According to SCAN, Ba2TiMnSe6 [P-3m1] (+1.5% biaxial strain parallel to (0001)) (remark: not the ground state) has a calculated band gap of 0.0 eV.

According to GAM, SrNiRuGe2 [I-4m2] has an energy of formation of -0.2 eV per atom.

At the HSE06 level, Ba2AuAs [Fm-3m] shows a volume of 32 Å³ per atom.

Measurements on RuZr (Pm-3m) find a volume of 17.21 Å³/atom (diffraction). At the r2SCAN-L level, B2 RuZr [Pm-3m] shows a volume of 17 Å³ per atom.

According to PBEsol, TaV5 [Cmmm] has a lowest optical phonon at the zone centre (negative if imaginary) of 141.8 cm⁻¹.

At the PET-OMat-S (machine-learned potential) level, MgCu2ZrTe4 [I-42m] shows an energy of formation of -0.4 eV per atom.

According to PBEsol, Pd3Sn2S2 [R-3m] has a bulk modulus of 79 GPa.

According to HSE06, Ga3AlPAs3 [R3m] has a volume of 22 Å³ per atom.

According to r2SCAN, HfTiZnIn [P4mm] has a density of states within about 0.2 eV of the Fermi level of 0.926 states/eV per atom, a mean Fermi velocity of 2.704 10⁵ m/s, a Drude plasma energy (mean over directions) of 3.645 eV, a Drude plasma energy (in the basal plane) of 4.049 eV, a resistivity times mean free path, ρλ (mean over directions) of 12.55 10⁻¹⁶ Ω m² and a resistivity times mean free path, ρλ (in the basal plane) of 10.58 10⁻¹⁶ Ω m².

At the r2SCAN+D3(BJ) level, LuHBr2 [P63/mmc] shows a density of 6.652 g/cm³, a mean distance to the nearest neighbour of 2.502 Å, a lattice constant a of 3.715 Å, a lattice constant c of 14.02 Å and a mean distance from the Lu site to its 3 nearest neighbours of 2.145 Å.

According to PET-MAD-S 1.6 (machine-learned potential), Rb2LuInI6 [Fm-3m] has an energy of formation of -1.5 eV per atom.

At the PET-OMAD-S (machine-learned potential) level, Hg6S3SeTe2 [P3m1] shows a volume of 29 Å³ per atom.